Simulation summary

* AlB4N5 [I-4m2], -0.75% biaxial strain in the (001) plane: PBEsol V/N 6.6 Å3/atom
* tetragonal TiTe3 [P4/mmm]: SCAN V/N 28.4 Å3/atom
* NiAs-type AlP [P63/mmc]: PBEsol V/N 15.9 Å3/atom
* monoclinic YScIn2N4 [P2/m], under biaxial strain of +2.4% in the (001) plane: LDA V/N 12.9 Å3/atom
* Ti4MoNi [P4/mmm]: vdW-DF3-opt2 V/N 15.1 Å3/atom
* trigonal InGa5As6 [P31m]: r2SCAN V/N 23.6 Å3/atom
* orthorhombic GaAsO4 [Cmmm]: PBEsol V/N 9.6 Å3/atom [experimental value: GaAsO4 (P3121): volume = 13.61 Å³/atom (173 K, diffraction)]
* orthorhombic Mg3MoP4 [Pmn21], uniaxially strained by -0.5% along [100]: PBEsol V/N 23.4 Å3/atom
* hexagonal ZnS [P63mc], under biaxial strain of +2% in the (0001) plane: SevenNet-0 (machine-learned potential) V/N 20.8 Å3/atom [experimental value: unstrained ZnS (16-layer polytype, P63mc): volume = 19.78 Å³/atom (diffraction)]
* orthorhombic ZrMoN2 [Amm2]: r²SCAN+D3(BJ)+SOC V/N 11.0 Å3/atom
* trigonal RbKZn2P2 [P-3m1]: revTPSS V/N 24.7 Å3/atom
* trigonal KSbS2 [P-3m1]: BEEF-vdW V/N 27.3 Å3/atom